Calculations on the (100) surface of BaPtNiAl5 (space group Imm2) (6.2 Å film) with mBEEF (remark: doubtful: it includes the strain energy of another functional's geometry) yield a surface energy per unit area of 1.23 J/m^2.
Calculations on cadmium substituting for aluminum (CdAl) (site 2 of 3) in Al3In2ScN6 (space group Cm, #8) (1 out of 9) with PET-OMat-S (machine-learned potential) yield a substitutional energy of 4.80 eV.
Calculations on a neutral phosphorus antisite on the antimony site (PSb) (site 1 of 3) in Ga8PAs4Sb3 (space group R3m, #160) (calculated in a cell of 48 atoms) with HISS yield a calculated largest energy gap near the Fermi level of 0.357 eV and a calculated energy separation between the highest filled and lowest empty states of 0.357 eV.
With WC, we obtain for tin substituting for aluminum (SnAl) in Al2Co (space group P4/mmm, #123) (1 out of 16) an electronic DOS in a window of about ±0.4 eV centered on the Fermi energy of 0.475 states/eV per atom.
With DFT (PBEsol), we obtain for the (010) surface plane of ZrMg2O4 (space group C2/m, #12) (5.0 Å thin film) a CBM depth below vacuum of 3.17 eV.
Calculations on Hg3Zn4Te7 (space group Cm) with DFT (PBEsol) yield a compression modulus of 46 GPa.
Calculations on the (100) surface plane of melilite-type Y2Be2SiO7 (3.6 Å thin film) with DFT (r2SCAN) yield a surface energy per unit area of 1.45 J/m^2.
Calculations on palladium substituting for copper (PdCu) in CuZr4As (space group P4/mcc, #124) (1 out of 4) with DFT (r2SCAN) yield a substitutional energy of -1.05 eV.
Calculations on cadmium substituting for gold (Cd_Au) in AuVTi2 (space group P4/mmm, #123) (1 out of 8) with DFT (r2SCAN) yield a substitutional energy of 1.16 eV.
Calculations on TaNb3Mo4 (space group Pmmm) with hybrid DFT (HSE06) yield an electronic DOS in a window of about ±0.4 eV centered on the Fermi energy of 0.603 states/eV per atom.
With r2SCAN+SOC, we obtain for hafnium substituting for tantalum (HfTa) (next to 4 Ir and 4 Mo) in IrMo3Ta4 (space group Pmmm, #47) (25% Hf-doped) (remark: doubtful: the average over energy may be far from the value at the Fermi level itself, and can even change the other way) an electronic DOS in a window of about ±0.4 eV centered on the Fermi energy of 0.586 states/eV per atom.
With GW (G₀W₀@r2SCAN), we obtain for Cd2Si2As3P (space group C2, #5) a calculated energy band gap of 1.76 eV.
With DFT (PBEsol), we obtain for NiIr4 (space group I4/m, #87) an elastic constant C33 of 540.9 GPa, an elastic constant C44 of 232.4 GPa, a polycrystalline Poisson's ratio ν (Hill average) of 0.272, an isotropic aggregate V_P of 5.463 km s⁻¹, a shear sound speed (polycrystalline) of 3.058 km s⁻¹ and an elastic-constant Debye temperature T_D of 426.6 K.
With DFT (r2SCAN), we obtain for the (10-10) surface plane of In4Ag2PdBa (space group R-3m, #166) (4.0 Å thin film) a work function Φ of 3.78 eV.
With hybrid DFT (HSE06), we obtain for a neutral arsenic antisite on the phosphorus site (AsP) (site 2 of 3) in Al6P3As2Sb (space group Cm, #8) (72-atom supercell, referenced to the pure elements) a formation energy E_f of 0.12 eV.
Calculations on neutral nitrogen in an interstitial position (N_i) in AgY2Ge2 (space group P4/mbm, #127) (calculated in a cell of 30 atoms) with BEEF-vdW yield an electronic DOS in a window of about ±0.4 eV centered on the Fermi energy of 0.402 states/eV per atom.
With hybrid DFT (HSE06), we obtain for selenium substituting for bromine (SeBr) (2-fold site) in Tl2LaRbBr6 (space group R3, #146) (8.33% Se-doped) a calculated largest energy gap near the Fermi level of 2.941 eV, a calculated energy separation between the highest filled and lowest empty states of 1.283 eV, a M_tot per cell of 1 μ_B and a maximum local spin moment of 0.479 μ_B.
Calculations on a neutral vacancy on the platinum sublattice (VPt) (site 3 of 4) in AgPt9Ta2 (space group P4/mmm, #123) (24-atom supercell, referenced to the pure elements) with PET-MAD-S 1.6 (machine-learned potential) yield a formation energy E_f of 2.08 eV.
Calculations on neutral oxygen in an interstitial position (O_i) in In8P3As5 (space group R3m, #160) (48-atom supercell, referenced to the pure elements) with MACE-MPA-0 (machine-learned potential) yield a formation energy E_f of -1.71 eV.
With HISS, we obtain for Sc3ZnMg5As6 (space group R3, #146) a calculated energy band gap of 0.00 eV.
Calculations on Cd5STe2Se2 (space group C2/m) with DFT (PBEsol) yield a cell volume per atom of 23.6 Å³/atom.
Calculations on the (110) surface plane of Pt5Ti3 (space group P4/mmm, #123) (9.3 Å thin film) with DFT (r2SCAN) yield a ⟨d_NN⟩ of 2.599 Å, a height difference between the highest and lowest nuclei in the film of 7.000 Å and a min. internuclear distance of 2.547 Å.
With DFT (PBEsol), we obtain for CuS2 (space group R-3m, #166) a cell volume per atom of 16.6 Å³/atom. Experiment gives CuS2 (P21) a volume of 15.50 Å³/atom (293 K, diffraction).
Calculations on the (010) surface of SbGaS2Te (space group Cc) (18.6 Å film) with DFT (PBEsol) yield a ⟨d_NN⟩ of 2.384 Å, a height difference between the highest and lowest nuclei in the film of 17.60 Å and a min. internuclear distance of 2.230 Å.